DFT results

Compound & Symmetry & Case & measured & Theory & Cell volume per atom [Å3/atom] \\
\hline
Hf3TiO8 & Pmm2, #25 & - & - & GGA-PBE & 11.0 \\
AuAlSbCl & R3m, #160 & under 1.5 GPa pressure & - & LAK & 24.8 \\
ZrMoN2 & P-3m1 & - & - & GGA-PBE & 11.2 \\
baddeleyite-type NbNO & P21/c & - & volume 10.65 Å³/atom (diffraction) & SevenNet-l3i5+D3(BJ) (machine-learned potential) & 10.9 \\
cubic zinc(II) sulfide & - & +1% axial strain in the [111] direction & unstrained ZnS (F-43m): volume 20.51 Å³/atom (diffraction) & MACE-MPA-0 (machine-learned potential) & 20.3 \\
Hf2TiGeO8 & P2, #3 & -1.5% axial strain in the [001] direction & - & PET-MAD-S 1.6 (machine-learned potential) & 12.4 \\
forsterite (Mg2SiO4) & Pnma & at 7.5 GPa & Mg2SiO4 (Pnma) at ambient pressure: volume 10.37 Å³/atom (295 K, diffraction) & rigid-ion Morse (force field) & 10.0 \\
Tl4NiF7 & F-43m, #216 & - & - & PBE+U & 23.5 \\
GeBiSbTe4 & R-3m & -1% uniaxial strain along [1-100] & - & rVV10 & 33.1 \\
GeSi3O8 & Cmmm, #65 & under biaxial strain of +2.4% in the (001) plane & - & rigid-ion Morse (force field) & 8.9 \\
W3Mo2 & Fmmm & - & - & GGA-PBE & 16.0 \\
Si2CGe & R3m, #160 & - & - & r2SCAN meta-GGA & 15.2 \\